Calculated properties

crystal, space group, case, method, remark, result, observed
Pb₂Ti₂O₅, P4/mmm, -, SevenNet-l3i5 (machine-learned potential), -, formation energy from the elements -2.1 eV per atom, -
SrPbHf₂O₆, Imm2, -1.5% (100) biaxial strain, GGA-PBEsol, -, volume 13 Å³/atom, -
diamond-cubic germanium, Fd-3m, -, r²SCAN, -, calculated electronic band gap 0.3 eV, -
La4Tl3, R-3, -, PET-MAD-S 1.6 (machine-learned potential), -, lowest zone-centre optic mode frequency (negative when imaginary) 28.51 1/cm, -
Sc4AgNi2Mg, R-3m, -, r²SCAN+rVV10, -, formation energy from the elements -0.2 eV per atom, -
SrLa₂Pd₉, R-3m, -, BEEF-vdW, -, density of states within about 0.4 eV of the Fermi energy 0.535 states/eV per atom, -
C₂H₆Cl₅TaTe, Cmc2₁, applied [010]–[001] shear of +3.6%, rVV10, -, calculated Eg (direct) 1.655 eV, -
MgHg₂Te₃, P-3m1, -, BLYP, -, volume 30 Å³/atom, -
L10 CoPt, P4/mmm, +1.12% shear strain between [100] and [001], WC, -, magnetization M 1.1 μB/atom, unstrained CoPt (P4/mmm): net moment 1.2 μB/atom
Mg₂Cd₃SeTe₄, Cm, -, AM05, -, calculated electronic band gap 1.3 eV, -
Ba4Sr6CoPd, Pmmm, -, MACE-MPA-0 (machine-learned potential), without LO-TO splitting, top zone-centre optical mode 137 1/cm, -
K₂WCl₄I₂, I4/mmm, -, PET-OMat-S (machine-learned potential), -, volume 34 Å³/atom, -
Ti₃FeCu, Fmmm, -, PET-OMat-S (machine-learned potential), -, shear modulus (VRH average) 23.54 GPa; E_Hill 65.93 GPa; VRH Poisson's ratio 0.400; longitudinal sound speed in the polycrystalline material 4.975 km/s; transverse wave speed cT in a polycrystalline solid 2.029 km/s; θD^el 275.6 K, -
PbMgS₂, P3m1, external pressure of 2 GPa, r²SCAN, -, calculated Eg (direct) 1.697 eV, -
La₂CuN₃, Immm, -1.2% (100) biaxial strain, r²SCAN, -, density of states within about 0.2 eV of the Fermi energy 0.456 states/eV per atom; maximum spin magnetic moment on a single atom 0.158 μ_B; elastic strain energy 4.036 meV/atom; direction-averaged in-plane stress σip (positive for tension) -3.707 GPa, -
Cd₂BO₃F, R-3c, -, HSE06, -, lattice parameter along the a axis 5.312 Å; c-axis length 35.54 Å; theoretical density 3.472 g/cc; average distance from each atom to its closest neighbor 1.697 Å, -
ScPd2Ga7, I4/mmm, -, vdW-DF3-opt1, -, calculated electronic band gap 0.0 eV, -
Hf2VB6, P6/mmm, -, WC, -, density of states within about 0.2 eV of the Fermi energy 0.344 states/eV per atom, -
Pd3Si4, R-3m, -, vdW-DF2, doubtful: it relaxed to a cell whose proportions differ from the given one's by over 8%, volume 18 Å³/atom, -
RbSeO₄, P-1, keeping the KSeO₄ lattice, HSE06, -, calculated electronic band gap 5.5 eV, -
CaLaZn, I4mm, -, GGA-PBEsol, -, elastic constant C13 23.32 GPa; elastic constant C33 48.47 GPa; elastic constant C44 23.97 GPa; VRH Poisson's ratio 0.229; longitudinal sound speed in the polycrystalline material 3.608 km/s; transverse wave speed cT in a polycrystalline solid 2.140 km/s, -
EuFCl, P4/nmm, +1% uniaxial strain along [001], r²SCANh, -, magnetization M 2.3 μB/atom, -
Nb₂RuIrO₈, Imm2, +1% (001) biaxial strain, GGA-PBEsol, -, volume 11 Å³/atom, -
iron(II) bromide, C2/m, -, rVV10, not the ground state, bulk modulus K 26 GPa, FeBr2 (P-3m1): bulk modulus 21.7 GPa